Simulation summary

Within SevenNet-l3i5 (machine-learned potential), rhombohedral Li2TaNbO6 [No. 148] is found to have a stiffness matrix element C44 of 95.80 GPa, a polycrystalline Poisson's ratio ν (Hill average) of 0.244, a longitudinal wave speed c_L in a polycrystal of 6.593 km/s, a polycrystalline transverse sound velocity of 3.838 km/s and a Debye temperature derived from elastic moduli of 569.4 K. Within PBE, Pb2SSe [P4/mmm] (+1.2% biaxial strain in the (001) plane) is found to have a mean atomic volume of 29.2 A^3/atom. B1 lead sulfide (+0.8% [001] uniaxial strain) was studied in PBE, where its electron effective mass equals 0.13 m₀. In experiments on unstrained PbS (halite, Fm-3m), the electron mass is 0.16 m_e (density-of-states). α-VSO5 [No. 85] (ferromagnetic configuration) was studied in PBEsol, where its unit-cell parameter a equals 6.260 angstrom, its unit-cell edge length c equals 4.082 angstrom, its calculated density equals 3.384 g/cm^3 and its mean nearest-neighbour distance equals 1.517 angstrom. In the lab, VSO5 (α, P4/n) shows a density of 3.36 g/cm³ (powder, X-ray density). In the lab, VSO5 (P4/n) shows a = 6.261, c = 4.101 Å (diffraction).